We ran r2SCAN+rVV10 on C2H4Ba2F2O6S2 in P21/c and found that its calculated band gap Eg is 6.56 eV.

When Sr6N3H2I in P-3m1 is calculated with r²SCAN, the calculated band gap Eg is 2.22 eV.

When SnRuS in P2_1/c is calculated with HSE06, the calculated band gap Eg is 0.00 eV.

We ran HSE06 on C16H22Cl6F2N2Sn in P-1 and found that its calculated band gap Eg is 3.79 eV. When it is measured, the optical gap is 4.24 eV.

We ran r²SCAN on LiAm3TaO6 in R-3c and found that its calculated band gap Eg is 0.46 eV.

When CaTi2Ga4 in I4/mmm is calculated with r²SCAN, the calculated band gap Eg is 0.00 eV.

We ran HSE06 on CsAs in P-62m and found that its calculated band gap Eg is 1.20 eV.

When K4CuMg3F12 in Im-3m is calculated with r²SCAN, the calculated band gap Eg is 1.08 eV.

We ran r2SCAN+U on Mn2O3F in Amm2 and found that its calculated band gap Eg is 0.64 eV.

We ran HSE06 on Sr2ScAlO5 in Cmc2_1 and found that its calculated band gap Eg is 5.62 eV.

When KNi(SO4)F in Pna2_1 is calculated with HSE06, the calculated band gap Eg is 5.74 eV.

We ran r²SCAN on Rh2InP in Pmmn and found that its calculated band gap Eg is 0.00 eV.

We ran HSE06 on EuPdGe in P2_1/c and found that its calculated band gap Eg is 0.00 eV.

When Cs2NaC6N9 in P63/m is calculated with HSE06, the calculated band gap Eg is 5.73 eV.

We ran HSE06 on Rb3VCl7 in P4/mbm and found that its calculated band gap Eg is 1.99 eV.

When C5H5F3N2O3 in P21/c is calculated with HSE06, the calculated band gap Eg is 4.53 eV.

When CdMnIn4S8 in P-4 is calculated with r2SCAN+rVV10, the calculated band gap Eg is 1.83 eV.

When LiBi(BO3)2 in R-3 is calculated with HSE06, the calculated band gap Eg is 3.18 eV.

When Sr2ThH8 in Immm is calculated with HSE06, the calculated band gap Eg is 2.42 eV.

When Cs2(SeH)I in P2_1/m is calculated with r2SCAN+rVV10, the calculated band gap Eg is 3.47 eV.

We ran HSE06 on KLiMnO2 in C2/m and found that its calculated band gap Eg is 3.28 eV.

We ran HSE06 on CaCuSb in P-6m2 and found that its calculated band gap Eg is 0.00 eV.

When Li5AgSe3 in C2/c is calculated with HSE06, the calculated band gap Eg is 2.82 eV.

We ran r²SCAN on YRhAl5 in P4/mmm and found that its calculated band gap Eg is 0.00 eV.

We ran r²SCAN on Ba3Pd4In7 in C2/m and found that its calculated band gap Eg is 0.00 eV.

We ran HSE06 on TlPb2NpO8 in Cmmm and found that its calculated band gap Eg is 0.00 eV.

We ran HSE06 on Np2AsH2S in P-3m1 and found that its calculated band gap Eg is 0.00 eV.

We ran HSE06 on Cs4Au3 in I-43d and found that its calculated band gap Eg is 0.00 eV.

We ran HSE06 on yttrium(III) selenite in P6_3/m and found that its calculated band gap Eg is 6.22 eV.

When C12H12N2O5S in P-1 is calculated with HSE06, the calculated band gap Eg is 2.48 eV.

We ran HSE06 on RaWO4 in I41/a and found that its calculated band gap Eg is 6.43 eV.

When Rb3Ce2ScTe6 in C2/m is calculated with HSE06, the calculated band gap Eg is 2.05 eV.